Calculated properties

Compound; Symmetry; Case; experiment; Theory; V/N [Å³/atom]
KEuCr2O6; P4/mmm, tetragonal; -; -; r2SCAN; 10.9
CaMn3GeO8; Cm, monoclinic; -; -; r2SCAN; 11.0
CaIrGe3; I4mm, tetragonal; -; -; r2SCAN; 19.5
UZrO4Cl2; Pm, monoclinic; non-spin-polarized; -; r2SCAN+rVV10; 17.7
Li6SmRh; P4mm, tetragonal; -; -; r2SCAN; 20.9
YAuSi; P63mc; -; volume = 20.03 Å³/atom (diffraction); PBE; 20.8
Sn3BrCl5; Amm2, orthorhombic; -; -; r2SCAN+rVV10; 26.3
Cs2Sb3; Fmmm, orthorhombic; -; -; HSEsol; 47.4
La2PdPtGe6; P4mm, tetragonal; -; -; r2SCAN; 20.3
MnCl2; I-42d, tetragonal; -; -; PBE+U; 33.9
YIrGe; P-6m2, hexagonal; -; -; PBE; 19.9
CsPbF3; R3c, rhombohedral; -; volume = 21.84 Å³/atom (diffraction); PBE; 23.3
GdMgAg; P-62m, hexagonal; -; -; PBE; 24.4
MgSeO3·H2O; P1, triclinic; -; -; r2SCAN+U; 11.6
Cs3BO3; Cmcm, orthorhombic; non-spin-polarized; -; PBE; 25.9
NaMnP2O7; C2; -; NaMnP2O7 (P-1): volume = 12.18 Å³/atom (diffraction); r2SCAN+U; 11.1
Fe3Ir4Al; P-3m1, trigonal; -; -; r2SCAN; 13.4
Cs2CuO2; P4_2/mbc, tetragonal; -; Cs2CuO2 (I4/mmm): volume = 23.03 Å³/atom (diffraction); r2SCAN+rVV10; 22.6
ordered Ge0.6Si0.4O2; P-6, hexagonal; -; -; PBE; 22.2
MnNbI6; R3, rhombohedral; -; -; r2SCAN+U+rVV10; 36.7
NaBC4N4; Fd-3m, cubic; -; -; r2SCAN; 20.5
Rb8Pd3Sb8; C2/m, monoclinic; -; -; r2SCAN+rVV10; 36.0
Ca3Au4Cd; Im-3m, cubic; -; -; r2SCAN; 22.4
ErIrSn; P-62m, hexagonal; -; -; PBE; 21.0
FeB-type TiSi; -; -; -; r2SCAN; 14.7
LiV5O8; R-3m, rhombohedral; -; -; r2SCAN; 10.3
TiCrAs; P-62m, hexagonal; -; -; r2SCAN; 14.9
MnCo4P; P3m1, trigonal; -; -; r2SCAN; 11.0
RbAgHgTe2; P2/m, monoclinic; -; -; HSEsol; 32.4
Li12Ba4La; P-6m2, hexagonal; -; -; r2SCAN; 32.4
CaSiP2; I-42d; -; -; r2SCAN+rVV10; 21.4
LiSc2TaC2; P6_3/mmc, hexagonal; non-spin-polarized; -; r2SCAN; 16.1